r2SCAN gives Cd$_4$Cu (space group I4/mmm) (keeping the Au$_4$Cu lattice) (remark: without LO-TO splitting) a highest Γ-point phonon frequency of 213 cm⁻¹. r2SCAN+D4 gives Ga$_2$SiS (space group I$\bar{4}$2d) (+2% [100] uniaxial strain) an average volume per atom of 21 Å3/atom. PBEsol+D3 gives Cs$_2$GeCl$_5$Br (space group I4mm) a calculated minimum direct band gap of 1.616 eV. r2SCAN gives AcKSe$_2$ (space group R$\bar{3}$m) (-3% biaxial strain parallel to (0001)) a low-frequency dielectric constant of 10. r2SCAN gives In$_2$Al$_3$As$_3$P$_2$ (space group R3m) (under 3 GPa pressure) a wavenumber of the lowest-lying optical phonon at the Brillouin zone centre (negative if imaginary) of 41.77 cm⁻¹, a mean electronic dielectric constant ε$_∞$ of 8.598, a static refractive index n(0) averaged over directions of 2.932 and an optical anisotropy Δn (n$_e$ − n$_o$) of 0.037. r2SCAN predicts that Heusler TiCo$_2$Al (space group Fm$\bar{3}$m) (+2% [110] uniaxial strain) has a net spin moment of 0.2 μB/atom. As measured, unstrained TiCo2Al (Fm-3m) has a saturation moment per atom of 0.185 μB. rigid-ion Morse (force field) gives GeTiO4 (space group Cmmm) (remark: without LO-TO splitting) a highest Γ-point phonon frequency of 929 cm⁻¹. r2SCAN gives In$_5$Ga$_2$P$_3$Sb$_4$ (space group R3m) a calculated E$_{gap}$ of 0.0 eV. optB88-vdW predicts that RbKCa$_2$Sb$_2$ (space group P4mm) has an average volume per atom of 40 Å3/atom. r2SCAN gives CuMn$_2$InTe$_4$ (space group I$\bar{4}$2m) a formation energy from the elements of -0.5 eV per atom. OFR2 predicts that Mo$_6$B$_3$C (space group Amm2) has an average volume per atom of 11 Å3/atom. PBEsol gives LuInB$_2$O$_6$ (space group R$\bar{3}$) an effective mass of electrons of 0.55 m_e. HSE06 predicts that Ru$_5$Ag$_3$ (space group Amm2) has an average volume per atom of 15 Å3/atom. r2SCAN+D3(BJ) gives Bi$_2$S$_2$Se (space group R$\bar{3}$m) (-0.8% [1$\bar{1}$00] uniaxial strain) an average volume per atom of 27 Å3/atom. r2SCAN predicts that BaSrMgP$_2$ (space group Cm) has a formation energy from the elements of -1.2 eV per atom. r2SCAN+D3(BJ) gives monoclinic Cs3KRb2Au3Cl3 (space group Cm) an average volume per atom of 40 Å3/atom.